Simulation summary

claudetite (As2O3) (space group P21/c) by rev-vdW-DF2 → mean atomic volume 15.9 Å^3/atom [observed: volume = 15.41 Å³/atom (diffraction)]
LBO (LBO) by vdW-DF-cx → computed Eg (direct) 6.49 eV [observed: optical gap = 8.0 eV (single crystal, absorption edge at 155 nm)]
scheelite-type strontium molybdate(VI) (space group I4₁/a) by PBE+U (remark: without LO-TO splitting) → highest-frequency Γ mode without LO–TO splitting 872 cm^-1 [observed: highest zone-centre phonon = 887 cm⁻¹ (powder, Raman)]
stolzite (lead tungsten oxide) by r2SCAN0 (remark: of the electrons alone, at long wavelengths) → refractive index 2.05, birefringence Δn 0.0516 [observed: refractive index = 2.3 (single crystal), size of the birefringence = 0.08 (stolzite, at 589 nm)]
BaNaO₉P₃ (space group P2₁2₁2₁), on the r2SCAN structure by HSE06 → computed E_gap 7.46 eV
K2Te (space group Fm-3m) by vdW-DF-cx → a-axis length 8.141 Å [observed: a = 8.152 Å (antifluorite)]
Na₂OSb₂Ti₂ (space group I4/mmm) by optB88-vdW → a-axis length 4.140 Å, lattice parameter c 16.599 Å [observed: a = 4.144, c = 16.561 Å]
gahnite (zinc aluminate) by r2SCAN → static k value 8.6 [observed: static permittivity = 8.5 (spinel, ceramic, at microwave frequency)]
B2 RuAl (space group Pm-3m) by LAK → bulk modulus B0 207 GPa [observed: bulk modulus = 208 GPa]
YbVO4 (space group I41/amd) by SCAN → formation energy per atom -3.08 eV per atom
Cu₃SbSe₄ (space group I4̄2m) by revPBE → mean atomic volume 24.1 Å^3/atom [observed: volume = 22.59 Å³/atom (diffraction)]
Zn3As2 (space group P42/nmc), on the r2SCAN structure by r2SCANh → computed E_gap 0.71 eV [observed: Zn3As2 (tetragonal): band gap = 0.93 eV (300 K)]
rutile germanium(IV) oxide by r2SCAN → c33 586 GPa, c44 158 GPa, c66 262 GPa [observed: C33 = 599.4 GPa (single crystal, ultrasonics), C44 = 161.5 GPa (single crystal, ultrasonics), C66 = 258.4 GPa (single crystal, ultrasonics)]
O₁₁Pb₂Se₂V₂ (space group P1̄), on the r2SCAN structure by CAM-B3LYP → computed Eg (direct) 6.73 eV
rhombohedral tetraboron carbide (space group R3̄m) by revPBE → polycrystalline shear modulus G 175 GPa, Young's modulus (isotropic average) 414 GPa, orientation-averaged Poisson's ratio 0.186, c11 487 GPa, c12 108 GPa, c13 69.3 GPa [observed: shear modulus = 184 GPa (B4C type), Young's modulus = 450 GPa, Poisson's ratio = 0.21 (reinforcement particles)]
Cs₂Hg₃I₈ (space group Cm) by r2SCAN → computed E_gap 2.13 eV